Simulation summary

TaNb$_3$O$_8$ in Pmmm, +1% biaxial strain in the (001) plane by MACE-MPA-0 (machine-learned potential) -> volume 12.4 Å³ per atom
Ru$_6$MoSi$_6$ in P6/mmm by r²SCAN+rVV10 -> volume 13.9 Å³ per atom
Ba$_3$Sn$_2$ in P4$_3$2$_1$2, -1% uniaxial strain along [001] by r2SCAN meta-GGA -> volume 40.0 Å³ per atom
Y2NF2Br in P-6m2 by GGA-PBEsol -> volume 17.4 Å³ per atom
Pb2CGe in P-4m2 by r2SCAN meta-GGA -> volume 25.0 Å³ per atom
MgSnH$_3$ in Cmcm by GGA-PBEsol -> volume 12.0 Å³ per atom
TaVN$_2$ in P4/mmm by MACE-MPA-0 (machine-learned potential) (remark: not the ground state) -> volume 9.8 Å³ per atom
Sr$_2$HfPbO$_6$ in Fm$\bar{3}$m, at 3 GPa by r2SCAN meta-GGA -> volume 14.2 Å³ per atom
Sr$_2$TiSnO$_6$ in I4/m by optB88-vdW -> volume 13.0 Å³ per atom
NbVS$_3$Te in P3m1 by PBE+D3(BJ) -> volume 19.3 Å³ per atom
Co in Im-3m by GGA-PBEsol -> volume 10.6 Å³ per atom [measured: Co (Fm-3m): volume 11.13 Å³/atom (diffraction)]
CoNi$_3$Si$_8$ in C2/m, -1% biaxial strain in the (100) plane by CHGNet 0.3.0 (machine-learned potential) -> volume 13.0 Å³ per atom
YCoPb$_5$ in P4/mmm by GGA-PBE -> volume 26.9 Å³ per atom
monoclinic Al2GaInP4 in Pm, No. 6 by GGA-PBE -> volume 22.2 Å³ per atom
Cu3Sn in P63/mmc, -2% biaxial strain in the (0001) plane by DFT-LDA -> volume 13.1 Å³ per atom [measured: unstrained Cu3Sn (Cmcm): volume 14.28 Å³/atom (293 K, diffraction)]
GeBi$_2$S$_4$ in I$\bar{4}$m2 by GGA-PBEsol -> volume 23.9 Å³ per atom
TaNb4P5 in R-3m by PET-OMat-S (machine-learned potential) -> volume 16.5 Å³ per atom
hexagonal Co$_2$Ge in P6$_3$/mmc by GGA-PBEsol -> volume 11.2 Å³ per atom
InAlSn$_4$As$_2$ in P$\bar{6}$m2 by r2SCAN meta-GGA -> volume 25.7 Å³ per atom
MoSi2-type Hf$_2$Cu, +0.8% biaxial strain in the (001) plane by r2SCAN meta-GGA -> volume 18.7 Å³ per atom [measured: unstrained Hf2Cu (I4/mmm): volume 18.64 Å³/atom (diffraction)]
TiWAl$_6$ in P4/mmm by r2SCAN meta-GGA -> volume 15.1 Å³ per atom
Al$_4$O$_5$ in Cmcm by GGA-PBEsol -> volume 10.3 Å³ per atom
FePtNi$_2$ in Pmma, -1.5% biaxial strain in the (100) plane by GGA-PBEsol -> volume 11.8 Å³ per atom
CaF2-type NiSi$_2$ by GGA-PBEsol -> volume 13.1 Å³ per atom [measured: volume 13.17 Å³/atom (diffraction)]
La2NiAl8 in P4/mmm by SevenNet-0 (machine-learned potential) -> volume 20.2 Å³ per atom
Ga$_2$PN in P$\bar{4}$m2, P222 order by MACE-MPA-0 (machine-learned potential) -> volume 16.1 Å³ per atom
Mg$_2$Pb in Fm$\bar{3}$m, -1.5% biaxial strain in the (001) plane by GGA-PBEsol -> volume 26.5 Å³ per atom [measured: unstrained Mg2Pb (Fm-3m): volume 26.62 Å³/atom (diffraction)]
4H-SiC, +2.4% biaxial strain in the (0001) plane by GGA-PBEsol -> volume 10.8 Å³ per atom [measured: unstrained SiC (R3m): volume 10.36 Å³/atom (diffraction)]
Fe in I4/mmm by MACE-MPA-0 (machine-learned potential) (remark: doubtful) -> volume 10.3 Å³ per atom [measured: Fe (Im-3m): volume 11.70 Å³/atom (8 K, diffraction)]
delafossite PdCoO2 in R-3m by GGA-PBE -> volume 10.6 Å³ per atom
MgZnO$_2$ in P$\bar{4}$m2, -1% biaxial strain in the (001) plane by DFT-LDA -> volume 11.3 Å³ per atom
BiRu2AsO6 in R3, at 3 GPa by MACE-MPA-0 (machine-learned potential) -> volume 12.3 Å³ per atom